Simulation summary

When rhombohedral Nb₂GaC (niobium gallium carbide) (No. 166) is calculated with HSE06 (remark: doubtful: it includes the strain energy of another functional's geometry), the formation energy per atom is -0.59 eV per atom. We ran r2SCAN on tetragonal MoSn₅ (No. 140) and found that its formation energy per atom is 0.09 eV per atom. We ran MACE-MPA-0+D3(BJ) (machine-learned potential) on cubic Cu₃VSe₄ (copper vanadium selenide) (No. 215) and found that its formation energy per atom is -0.41 eV per atom. When Ti5O2 (C2/c) is calculated with PBEsol, the formation energy per atom is -1.69 eV per atom. When tetragonal MgTi (No. 129) is calculated with rVV10 (remark: doubtful: it includes the strain energy of another functional's geometry), the formation energy per atom is 0.02 eV per atom. We ran PET-MAD-S 1.6 (machine-learned potential) on monoclinic HfSbS₄ (No. 12) (remark: doubtful: it includes the strain energy of another functional's geometry) and found that its formation energy per atom is -1.00 eV per atom. We ran SCAN+rVV10 on calcium metagermanate perovskite (No. 62) (remark: doubtful: it includes the strain energy of another functional's geometry) and found that its formation energy per atom is -2.59 eV per atom. Experimentally, CaGeO3 (P-1) has a formation enthalpy of -1280 kJ/mol (298 K, thermochemical tables). When orthorhombic YCo₂Ir₃ (No. 65) is calculated with LDA (remark: doubtful: it includes the strain energy of another functional's geometry), the formation energy per atom is -0.22 eV per atom. We ran PBEsol on hexagonal HfRe₂ (No. 194) and found that its formation energy per atom is -0.37 eV per atom. When tetragonal ordered Sn₀.₅Ge₃.₅C (No. 119) is calculated with PET-OMAD-S (machine-learned potential), the formation energy per atom is 0.48 eV per atom. We ran PET-OMAD-S (machine-learned potential) on TaTi6Nb5Al12 (I4mm) and found that its formation energy per atom is -0.33 eV per atom. When hexagonal InGaS₃ (No. 169) is calculated with MS-PBEl (remark: doubtful: it includes the strain energy of another functional's geometry), the formation energy per atom is -0.60 eV per atom. When orthorhombic Sc₂Zn₃In₃ (No. 47) is calculated with MS-PBEl (remark: doubtful: it includes the strain energy of another functional's geometry), the formation energy per atom is -0.35 eV per atom. When rhombohedral ordered Cd₀.₂₅Hg₀.₇₅Se₀.₇₅Te₀.₂₅ (No. 160) is calculated with HSE06, the formation energy per atom is -0.39 eV per atom. When tetragonal RbCl₂ (No. 139) is calculated with r2SCAN+SOC (remark: doubtful: it includes the strain energy of another functional's geometry), the formation energy per atom is -1.53 eV per atom. When Ni4Au2Sn7 (C2/m) is calculated with r2SCAN+rVV10 (remark: doubtful: it includes the strain energy of another functional's geometry), the formation energy per atom is -0.19 eV per atom. We ran SG4 on monoclinic Bi₂Sb₂Ga₂Te₉ (No. 12) (remark: doubtful: it includes the strain energy of another functional's geometry) and found that its formation energy per atom is -0.14 eV per atom. When Cu2Co8Ni (C2/m) is calculated with r2SCAN, the formation energy per atom is 0.05 eV per atom. When monoclinic TiSn₂TaSe₅S₃ (No. 6) is calculated with rev-vdW-DF2, the formation energy per atom is -0.71 eV per atom. We ran BEEF-vdW on tetragonal SrNi₄In₂ (No. 140) (remark: doubtful: it includes the strain energy of another functional's geometry) and found that its formation energy per atom is -0.17 eV per atom. We ran PBEsol on tetragonal IrAlO₄ (No. 109) and found that its formation energy per atom is -1.78 eV per atom. When tetragonal In₂TeS₄ (No. 87) is calculated with PBEsol+D3(BJ) (remark: doubtful: it includes the strain energy of another functional's geometry), the formation energy per atom is -0.46 eV per atom. When SnGe3S6SeTe (R3m) is calculated with PBEsol, the formation energy per atom is -0.24 eV per atom. When monoclinic MgZnHg₄Se₆ (No. 8) is calculated with r2SCAN, the formation energy per atom is -0.53 eV per atom.